Calculations on AgSbS [No. 12] with DFT-HSE06 yield a calculated band-gap energy of 0.34 eV.

Calculations on ScNiAs [No. 216] (constrained to the ScPdAs lattice) with M06-HF yield a calculated band-gap energy of 4.04 eV.

Calculations on KNa3Pt2H4 [P-4m2] with DFT-HSE06 yield a calculated band-gap energy of 2.09 eV.

With DFT-HSE06, we obtain for HfMoTi2Si4 [No. 6] a calculated band-gap energy of 0.00 eV.

With DFT-r2SCAN, we obtain for Mg3ZnO4 [No. 221] (at a pressure of 20 GPa) a calculated band-gap energy of 3.59 eV.

With DFT-HSE06, we obtain for VAu5 [No. 10] ((001) plane strained biaxially by +1.5%, remaining dimensions unchanged) a calculated band-gap energy of 0.00 eV.

With DFT-HSE06, we obtain for TiPb [No. 63] a calculated band-gap energy of 0.00 eV.

With rSCAN, we obtain for Pb2ZrNbO6 [No. 160] a calculated band-gap energy of 0.00 eV.

Calculations on La3SeS2 [P-3m1] (on the lattice of Y3SeS2) with HISS yield a calculated band-gap energy of 0.00 eV.

Calculations on CaCd2Al2Se6 [P1] (on the lattice of CaMg2Al2Se6) with DD-r2SCANH yield a calculated band-gap energy of 3.28 eV.

Calculations on Ac3LuO4Se2 [No. 8] with DFT-PBEsol yield a calculated band-gap energy of 2.07 eV.

Calculations on TaPt [No. 129] ((100) biaxial strain, ε = +1.5%) with DFT-HSE06 yield a calculated band-gap energy of 0.00 eV. Experiment gives unstrained TaPt (phase not stated) a band gap of 0 eV (a metal, no gap).

With evGW@r2SCAN, we obtain for NaScIn2Cl6 [No. 146] a calculated band-gap energy of 6.51 eV.

With DFT-PBEsol, we obtain for lanthanum fluoride selenide (LaSeF) [No. 166] (constrained to the LaSF lattice) a calculated band-gap energy of 2.34 eV. Measurements on unstrained LaSeF (P4/nmm) find a band gap of 2.3 eV (powder, diffuse reflectance).

With DFT-HSE06, we obtain for BeCdSi2P4 [I-4] (on the lattice of BeZnSi2P4) a calculated band-gap energy of 1.90 eV.

With DFT-HSE06, we obtain for PtNiSi2 [No. 26] a calculated band-gap energy of 0.00 eV.

With DFT (LDA), we obtain for pyrite-type platinum diarsenide a calculated band-gap energy of 0.25 eV. When it is measured, the band gap is 0.55 eV.

Calculations on CrW2CN2 [No. 5] (at a pressure of 5 GPa) with PBEsol+SOC yield a calculated band-gap energy of 0.00 eV.

Calculations on L-Mg2NF ((110) biaxial strain, ε = -1%) with HSE06@PBE yield a calculated band-gap energy of 3.57 eV.

Calculations on 6H-zinc sulfide [No. 186] with r2SCANh yield a calculated band-gap energy of 3.42 eV. Measurements on it find a band gap of 3.84 eV (6H).

With HISS, we obtain for TaRu3Ga2 [No. 123] a calculated band-gap energy of 0.00 eV.

With evGW@r2SCAN, we obtain for KAuICl [R3m] a calculated band-gap energy of 6.64 eV.

With DFT-HSE06, we obtain for Pb2SeTe [No. 25] a calculated band-gap energy of 0.82 eV. When PbSe0.5Te0.5 (alloy, Fm-3m) is measured, the band gap is 0.3 eV (300 K, optical gap).

With DFT-HSE06, we obtain for Hf2Pb [No. 139] a calculated band-gap energy of 0.00 eV.